Crystal; Symmetry; experimental value; Method; Remark; θ_D^el [K]
L10 PdZn; No. 123; -; DFT (LDA); -; 337.0
MgGeN₂; No. 122; -; DFT-PBEsol; -; 619.1
TiAg₃; No. 123; -; DFT-PBEsol; -; 255.4
Pb₄Te₃Se; No. 221; -; DFT-PBEsol; -; 189.2
α-Zr; No. 194; Debye temperature 275.9 K (polycrystal, from elastic constants, from ultrasonic speeds of sound); DFT-PBEsol; -; 257.4
TiLi₂Al; No. 225; -; DFT-PBEsol; -; 591.5
LaGa₂; No. 191; -; DFT-PBEsol; -; 335.4
Na₂ClF; No. 123; -; DFT-PBEsol; -; 363.1
WNb₃; No. 123; -; DFT-PBEsol; -; 260.5
LiBaAs; P63/mmc; -; DFT-PBEsol; -; 277.5
ZnSe; -; Debye temperature 275 K (low-temperature limit); PET-OMAD-S (machine-learned potential); -; 269.0
CsRbO₆Br₂; No. 160; -; MACE-MPA-0 (machine-learned potential); doubtful: it relaxed to a cell whose proportions differ from the given one's by over 8%; 175.1